formula  space group  system  method  remark  calculated lowest direct band-gap energy E_dir [eV]  observed
monoclinic GeSi2N4  P21/m  (010) facet, 5.9 Å slab  r2SCAN  -  2.047  -
tetragonal Bi2O2Se (bismuth oxyselenide)  I4/mmm  (101) facet, 7.5 Å slab  PBE+D3(BJ)  -  1.887  -
cubic cadmium selenide  F-43m  (110) facet, 6.4 Å slab  HSE06  -  2.420  bulk CdSe (zincblende, F-43m): band gap 1.67 eV
monoclinic In2TeSe  Cm  2D sheet, 1L  r2SCAN+D3(BJ)  -  1.879  -
tetragonal Li2CaSiO4 (lithium calcium silicate)  I-42m  (100) facet, 5.0 Å slab  HSE06@PBE  -  5.204  -
tetragonal GeTiO4  P-421m  (100) facet, 6.8 Å slab  r2SCAN  -  2.841  -
orthorhombic Ta3N5 (tantalum(V) nitride)  Cmcm  (001) facet, 20.7 Å slab  PW91  -  1.353  -
trigonal In2SeS  P-3m1  2D sheet, 3-layer slab  HSE06@PBE  -  1.652  -
monoclinic IrBr3 (iridium(III) bromide)  C2/m  -  HSE06@PBE  -  2.798  -
MgZnO2  P3m1  -  PBE  -  1.593  MgZnO2 (alloy, P63mc): band gap 4.5 eV (film)
hexagonal Tl3Cl2I  P-6m2  (11-20) facet, 9.2 Å slab  PBEsol  -  2.521  -
rhombohedral AlGaAsSb  R3m  -  PBE0@PBE  -  1.827  -
HfSSe  P3m1  sheet, 5 layers  HSE06@PBE  -  2.494  -
tetradymite-type Sb2SeTe2  -  2D sheet, 2-layer slab  LDA  -  0.398  bulk Sb2SeTe2 (R-3m): band gap 0.34 eV (296 K, optical transmission)
monoclinic NaBiO2 (sodium bismuth oxide)  P21/m  (001) facet, 19.4 Å slab  r2SCAN  doubtful: the cells may differ in a second way, such as a distortion that only some of them made, so their differences needn't come from the stated change  2.357  -
GaAlAs2  Cm  (010) surface, 10.0 Å film  HSE06@PBE  -  2.272  -